| crystal | space group | method | result | experimental value |
|---|---|---|---|---|
| Bi₂Gd₃O₈ | Cm | DFT-HSE06 | calculated minimum vertical gap between the valence and conduction bands 0.82 eV | - |
| CdI2-type ZrSe₂ | - | DFT-HSE06 | calculated minimum vertical gap between the valence and conduction bands 1.86 eV | smallest direct gap = 1.61 eV |
| monoclinic NbAlO₄ | - | DFT-r2SCAN | calculated minimum vertical gap between the valence and conduction bands 4.26 eV | - |
| Na₄SiO₄ | P1̄ | r2SCANh | calculated minimum vertical gap between the valence and conduction bands 4.94 eV; mass per unit volume 2.71 g cm⁻³; signed distance to the hull of all other phases (positive above) -72 meV/atom | density = 2.5 g/cm³ |
| RuY₆O₁₂ | R3̄ | DFT-HSE06 | calculated minimum vertical gap between the valence and conduction bands 1.08 eV; bandgap calculated with spin–orbit coupling (SOC) 1.08 eV | - |
| Bi₄GeTe₇ | P3̄m1 | DFT-HSE06 | calculated minimum vertical gap between the valence and conduction bands 0.96 eV; bandgap calculated with spin–orbit coupling (SOC) 0.00 eV | band gap = 0.21 eV (powder, temperature dependence of resistivity in the intrinsic region), band gap = 0.17 eV (layered, alternating Bi2Te3 quintuple and GeBi2Te4 septuple layers, PbBi4Te7 type, single crystal, 23 K, ARPES) |
| TaGa₃Sr₃Si₂O₁₄ | P321 | DFT-HSE06 | calculated minimum vertical gap between the valence and conduction bands 5.90 eV | - |
| ZnMg₂SeS₂ | Cmc2₁ | DFT-HSE06 | calculated minimum vertical gap between the valence and conduction bands 3.81 eV; bandgap calculated with spin–orbit coupling (SOC) 3.74 eV | - |
| β-Ga₂O₃ | - | DFT-HSE06 | calculated minimum vertical gap between the valence and conduction bands 4.15 eV | smallest direct gap = 4.76 eV (β, monoclinic) |
| AlInAg₂Se₄ | I4̄ | DFT-r2SCAN | calculated minimum vertical gap between the valence and conduction bands 1.05 eV | - |
| Pb₃BaO₄ | P6̄2c | DFT-HSE06 | calculated minimum vertical gap between the valence and conduction bands 2.92 eV; bandgap calculated with spin–orbit coupling (SOC) 2.85 eV | - |
| SnAlAgSe₄ | I4̄ | DFT-HSE06 | calculated minimum vertical gap between the valence and conduction bands 1.98 eV; bandgap calculated with spin–orbit coupling (SOC) 1.89 eV | SnAlAgSe4 (tetragonal): band gap = 1.85 eV |
| AgBC₄N₄ | P4̄3m | DFT-HSE06 | calculated minimum vertical gap between the valence and conduction bands 6.21 eV; bandgap calculated with spin–orbit coupling (SOC) 5.96 eV; mass per unit volume 1.91 g cm⁻³; signed distance to the hull of all other phases (positive above) 583 meV/atom | density = 1.964 g/cm³ (cubic, X-ray density) |
| SnCdP₂ chalcopyrite | - | DFT-r2SCAN | calculated minimum vertical gap between the valence and conduction bands 0.78 eV | band gap = 1.17 eV |
| hexagonal BeLiSb | - | HSE06+D3 | calculated minimum vertical gap between the valence and conduction bands 1.58 eV; bandgap calculated with spin–orbit coupling (SOC) 1.04 eV; mass per unit volume 4.90 g cm⁻³; signed distance to the hull of all other phases (positive above) 18 meV/atom | - |
| AlCa₂F₇ | Pnma | DFT-HSE06 | calculated minimum vertical gap between the valence and conduction bands 9.67 eV | - |